Calculated properties

compound & symmetry & observed & functional & E$_f$ [eV atom⁻¹] \\
\hline
layered lithium cobalt oxide & - & formation enthalpy -679.6 kJ/mol, or -1.761 eV/atom (powder, 300 K) & BLYP & -1.62 \\
Cd1 Ce1 Cs1 Se3 & Cmcm, #63 & - & vdW-DF-cx & -1.32 \\